When Ga_N⁰ (1-fold site) in Ga₅N₂P₂Sb [#8] (30-atom supercell, referenced to the pure elements) is calculated with DFT (LDA) (remark: doubtful: it includes the strain energy of another functional's geometry), the formation energy is 0.4 eV. When Cd_Ti in delta′-Ti₂N (substitution level 1/20) is calculated with MS-B86bl, the density of states within about 0.4 eV of the Fermi level is 0.509 states/eV per atom. When a sheet of TaPdTe5 [Cmcm] (2 layers) is calculated with TASK, the computed band gap is 0.0 eV. Measurements on bulk TaPdTe5 (layered orthorhombic, Cmcm) find a band gap of 0 eV (metallic, no gap). When a neutral V vacancy (site 9 of 9) in V9S8 [P1] (34-atom cell, V-rich) is calculated with DFT (LDA) (remark: doubtful: it includes the strain energy of another functional's geometry), the formation energy is 2.3 eV. We ran DFT-PBEsol on Li₂ReI₆ [#162] (remark: not the ground state) and found that its net magnetic moment is 0.3 μB per atom. We ran DFT (r2SCAN) on V_Se⁰ (next to 3 Cd and 1 Mg) in ordered Mg₀.₅Cd₀.₅S₀.₅Se₀.₅ [#6] (32-atom supercell, referenced to the pure elements) and found that its formation energy is 3.1 eV. When V_Ni⁰ (next to 8 Al, 2 Ni and 2 Pt) in TiPtNi₃Al₅ [#1] (periodic cell with 30 atoms) is calculated with r2SCAN+rVV10, the density of states within about 0.4 eV of the Fermi level is 0.457 states/eV per atom. We ran hybrid DFT (HSE06) on a (001)-oriented film of NaP (approx. thickness 10 Å, K instead of the outermost Na) and found that its computed band gap is 1.1 eV. We ran DFT (r2SCAN) on Au_Pd (site 3 of 3) in ordered SrPd₂Ge₁.₅Si₀.₅ [#115] (substitution level 1/16) and found that its substitution energy is 0.5 eV. When Mg₄SnSb [#123] is calculated with DFT (r2SCAN), the volume is 26 Å³ per atom. When a neutral Se vacancy (site 3 of 4) in In8TeS3Se4 [Pm] (32-atom cell) is calculated with rVV10, the computed widest gap near the Fermi level is 0.255 eV and the computed gap between filled and empty levels is 0.255 eV. When Mn₂B(010) [#70] (3.5 Å slab) is calculated with hybrid DFT (HSE06), the net magnetic moment is 2.2 μB per atom. When Zn_Si in δ-FeAl₃Si₂ [#60] (substitution level 1/8) is calculated with r2SCAN+rVV10 (remark: doubtful: the average over energy may be far from the value at the Fermi level itself, and can even change the other way), the density of states within about 0.4 eV of the Fermi level is 0.261 states/eV per atom. We ran MVS on Bi₃Sb₂Te₂(100) [#12] (21.6 Å slab) and found that its density of states within about 0.2 eV of the Fermi level is 0.233 states/eV per atom. When Ni_Pd in LuPdAs [#157] (substitution level 1/9) is calculated with hybrid DFT (HSE06), the computed gap between filled and empty levels is 0.072 eV. When LaAgPb(11-20) [#186] (7.3 Å slab) is calculated with PET-OMat-S (machine-learned potential), the surface energy is 0.8 J/m².